We ran PBE on NbSi4C3Ge2 in P3m1, trigonal (at p = 3 GPa) and found that its electronic DOS in a window of about ±0.2 eV centered on the Fermi energy is 0.373 states/eV per atom.
When an atomically thin sheet of ZrSnSe4 (same cell size and shape as VSnSe4) is calculated with rev-vdW-DF2, the electronic DOS in a window of about ±0.2 eV centered on the Fermi energy is 0.177 states/eV per atom.
We ran LDA (VWN) on MgFe2B2 in I4/mmm, tetragonal (same cell size and shape as LuFe2B2) and found that its electronic DOS in a window of about ±0.2 eV centered on the Fermi energy is 0.515 states/eV per atom, its spin polarisation near the Fermi level is -20.10 % and its largest single-site spin moment (m_max) is 1.384 Bohr magnetons.
We ran PBEsol on Co in Fm-3m and found that its electronic DOS in a window of about ±0.2 eV centered on the Fermi energy is 1.141 states/eV per atom, its Fermi velocity averaged over the Fermi surface is 3.757 10⁵ m/s, its spin polarisation near the Fermi level is -73.02 %, its Voigt–Reuss–Hill shear modulus is 116.4 GPa, its polycrystalline Young's modulus (Hill) is 301.0 GPa and its elastic stiffness coefficient c11 is 332.9 GPa. In experiments on it, the Young's modulus is 199.7 GPa (β (fcc), 298 K) and the C11 is 225 GPa (298 K). In experiments on Co (P63/mmc), the shear modulus is 80 GPa (298 K).
We ran PBEsol on MnFeNi6 in Fm-3m (-0.75% biaxial strain in the (001) plane) and found that its electronic DOS in a window of about ±0.2 eV centered on the Fermi energy is 0.799 states/eV per atom, its spin polarisation near the Fermi level is -30.47 %, its largest single-site spin moment (m_max) is 3.148 Bohr magnetons, its strain energy per atom is 1.207 meV per atom and its avg. in-plane stress (+ = tension) is -2.240 GPa.
When an atomically thin sheet of MoVS4 (same cell size and shape as HfVS4) is calculated with PBEsol, the electronic DOS in a window of about ±0.2 eV centered on the Fermi energy is 0.689 states/eV per atom, the spin polarisation near the Fermi level is -8.55 % and the largest single-site spin moment (m_max) is 0.585 Bohr magnetons.
We ran rSCAN on IrCoAl2 in P4/mmm, tetragonal (uniaxially strained by +2% along [110]) and found that its electronic DOS in a window of about ±0.2 eV centered on the Fermi energy is 0.193 states/eV per atom, its Fermi velocity averaged over the Fermi surface is 6.902 10⁵ m/s, its spin polarisation near the Fermi level is 35.72 % and its largest single-site spin moment (m_max) is 0.584 Bohr magnetons.
We ran LDA on Eu2TiO4 in I4/mmm (remark: doubtful) and found that its electronic DOS in a window of about ±0.2 eV centered on the Fermi energy is 0.689 states/eV per atom and its spin polarisation near the Fermi level is 76.90 %.
We ran LDA on Pt3PdSi4 in Pm, monoclinic ((010) biaxial strain, ε = +1.5%) and found that its electronic DOS in a window of about ±0.2 eV centered on the Fermi energy is 0.246 states/eV per atom, its strain energy per atom is 4.272 meV per atom and its avg. in-plane stress (+ = tension) is 3.103 GPa.
We ran PBE+SOC on NbPbS2 in P63/mmc, hexagonal (remark: doubtful) and found that its electronic DOS in a window of about ±0.2 eV centered on the Fermi energy is 0.355 states/eV per atom.
When CrFeAs2 in Pmc21, orthorhombic is calculated with PBE (remark: doubtful), the electronic DOS in a window of about ±0.2 eV centered on the Fermi energy is 0.588 states/eV per atom and the spin polarisation near the Fermi level is -29.77 %.
We ran r2SCAN on SnGa in Aem2, orthorhombic and found that its electronic DOS in a window of about ±0.2 eV centered on the Fermi energy is 0.373 states/eV per atom.